Task: estimate the DFT (PBEsol) result for hexagonal ZrSnS2 (No. 194).
Answer: mean atomic volume 22.9 Å3/atom

Task: estimate the hybrid DFT (HSE06) result for tetragonal ThCdSbN (No. 129).
Answer: mean atomic volume 22.6 Å3/atom

Task: estimate the DFT (r2SCAN) result for MgPd2Al (Fm-3m).
Answer: mean atomic volume 14.9 Å3/atom

Q: What does r²SCAN+D4 give for monoclinic Lu2(CN2)Cl4 (No. 12)?
A: The mean atomic volume is 25.9 Å3/atom.

Task: estimate the DFT (r2SCAN) result for hexagonal Zr3Mo2Al3B (No. 193).
Answer: mean atomic volume 16.7 Å3/atom

Q: What does DFT (r2SCAN) give for SmBiV2O8 (I-4m2)?
A: The mean atomic volume is 14.2 Å3/atom.

Q: What does r²SCAN+rVV10 give for rhombohedral Cs2ZnGeCl6 (No. 160)?
A: The mean atomic volume is 33.3 Å3/atom.

Q: What does DFT (r2SCAN) give for orthorhombic TiRh (No. 63)?
A: The mean atomic volume is 15.1 Å3/atom.
Measurements on TiRh (P4/mmm) find a volume of 14.60 Å³/atom (diffraction).

Task: estimate the DFT (r2SCAN) result for monoclinic IO2F (No. 9).
Answer: mean atomic volume 17.1 Å3/atom

Q: What does DFT (r2SCAN) give for rhombohedral Ba2Cu2Se (No. 166)?
A: The mean atomic volume is 29.4 Å3/atom.

Q: What does r²SCAN+rVV10 give for monoclinic Y4CI5 (No. 12)?
A: The mean atomic volume is 30.5 Å3/atom.

Q: What does r²SCAN+rVV10 give for tetragonal RbScTe4 (No. 125)?
A: The mean atomic volume is 33.0 Å3/atom.

Q: What does r²SCAN+rVV10 give for rhombohedral AgVO3 (No. 161)?
A: The mean atomic volume is 11.0 Å3/atom.
In the lab, AgVO3 (C2/c) shows a volume of 14.08 Å³/atom (diffraction).

Q: What does r²SCAN+rVV10 give for monoclinic MgSn2Br4Cl2 (No. 12)?
A: The mean atomic volume is 30.3 Å3/atom.

Task: estimate the r²SCAN+rVV10 result for Ga2Sb2Te5 (R3m).
Answer: mean atomic volume 32.1 Å3/atom

Task: estimate the DFT (r2SCAN) result for B1 CaS.
Answer: mean atomic volume 23.1 Å3/atom
Experiment gives it a volume of 23.03 Å³/atom (diffraction).

Q: What does DFT (PBEsol) give for trigonal Nb2In7C (No. 164)?
A: The mean atomic volume is 21.2 Å3/atom.

Task: estimate the DFT (r2SCAN) result for orthorhombic LuBeF5 (No. 24).
Answer: mean atomic volume 13.0 Å3/atom

Task: estimate the DFT (r2SCAN) result for tetragonal NiP4 (No. 88).
Answer: mean atomic volume 16.3 Å3/atom

Task: estimate the HSE06+D3 result for tetragonal Pb2InBr5 (No. 140).
Answer: mean atomic volume 30.6 Å3/atom

Q: What does DFT (r2SCAN) give for monoclinic CaP5 (No. 11)?
A: The mean atomic volume is 21.1 Å3/atom.

Q: What does DFT (PBEsol) give for orthorhombic KOCN (No. 62)?
A: The mean atomic volume is 19.6 Å3/atom.

Q: What does DFT (r2SCAN) give for monoclinic Li3(N3)Br2 (No. 12)?
A: The mean atomic volume is 16.0 Å3/atom.

Q: What does r²SCAN+U give for cubic Ac2CoAlO6 (No. 225)?
A: The mean atomic volume is 11.5 Å3/atom.